Simulation summary

compound & space group & system & functional & remark & mean atomic volume [Å³/atom] & observed \\
\hline
TiMoRu2 & P4/mmm, tetragonal & - & PBE & - & 14.8 & - \\
Ti3GeO8 & Pm, monoclinic & uniaxial [010] strain of -2% & PET-OMAD-S (machine-learned potential) & - & 15.9 & - \\
In2PAs & P3m1, trigonal & - & PBE+D4 & - & 27.3 & - \\
LaScB2O6 & R-3, rhombohedral & uniaxial [11-20] strain of -0.75% & MACE-MPA-0 (machine-learned potential) & - & 12.0 & - \\
Ba2SnTiO6 & P4/mmm & +1% uniaxial strain along [100] & PBEsol & - & 13.5 & - \\
Si2GeSn & P3m1, trigonal & uniaxial [11-20] strain of +1.5% & PET-OMat-S (machine-learned potential) & - & 25.0 & - \\
ZrCr3N4 & R-3m, rhombohedral & - & PBE & - & 9.8 & - \\
VOSe & Cmmm, orthorhombic & - & PBEsol & - & 13.9 & - \\
PtCuSn2 & P-3m1, trigonal & biaxially strained by -1.6% in the (0001) plane & PET-OMAD-S (machine-learned potential) & - & 18.9 & - \\
Mo4SSe7 & Pm & +1% uniaxial strain along [100] & GFN1-xTB (tight binding) & doubtful: it relaxed to a cell whose proportions differ from the given one's by over 8% & 20.1 & - \\
IrMoO5 & Amm2 & +2.4% biaxial strain in the (001) plane & MACE-MPA-0 (machine-learned potential) & - & 14.1 & - \\
MoSiC2 & P3m1, trigonal & - & PET-OMat-S (machine-learned potential) & - & 11.6 & - \\
NbW2 & I4/mmm, tetragonal & - & r²SCAN & - & 16.5 & - \\
Ag3Sn4 & Amm2 & - & PBEsol & - & 22.2 & - \\
In2GaAlSe6 & R3, rhombohedral & - & PBEsol & - & 23.1 & - \\
platinum diselenide (PtSe2) & Pa-3, cubic & - & LDA & - & 19.0 & PtSe2 (P-3m1): volume = 20.18 Å³/atom (diffraction) \\